Simulation summary

formula; symmetry; system; theory; remark; result; expt.
AgMgGaTe3; Cm; (100)-oriented surface; r2SCAN; may be polar; surface energy 0.4 J/m²; -
La2Pd6Zn; P-3m1; -; r2SCAN; -; volume 19 Å³ per atom; -
stannite Cu2ZnGeS4; I-42m; -; r2SCAN; -; lattice thermal conductivity in its best direction at 300 K by the Boltzmann equation in r2SCAN 9.61 W/(m K); -
lithium orthoplumbate; Cmcm; -; r2SCAN, Reuss's bound at 300 K; -; Reuss bulk modulus at 300 K by r2SCAN 65.6 GPa; -
CaCd2As2; P-3m1; -; r2SCAN; -; volume 24 Å³ per atom; volume 23.99 Å³/atom (diffraction)
TlI; Fm-3m; -; HSE06; -; calculated band gap 2.6 eV; TlI (Cmcm): band gap 2.87 eV (single crystal, 2 K, polarised reflectance)
La2ZrO5; Pnma; -; DD-r2SCANH with spin-orbit coupling; -; calculated band gap 4.7 eV; -
zirconium monochloride; R-3m; -; r2SCAN+D4; -; "shear modulus 15 GPa; Young's modulus 40 GPa"; -
BaUO4; Pbcm; -; HSE06; -; calculated band gap 4.0 eV; -
phosphorus; P-1; -; BSE on r2SCAN; -; "linear dichroism of the P K edge 0.52 Mb; depth of the P K edge's first peak under the conduction band by the Bethe-Salpeter equation 1.1 eV"; -
Pd2CuSi4; R-3m; -; PBEsol; -; "logarithmic mean energy of the phonons that couple 11.1 meV; London penetration depth without defects 43 nm; coherence length without defects 100 nm; spread of the superconducting gap over the Fermi surface 49 %; product of λ and the phonons' mean square energy 276 meV²"; -
ZrRu3B; Pm-3m; -; isotropic Eliashberg theory in r2SCAN; -; superconducting temperature by isotropic Eliashberg theory 0.0 K; -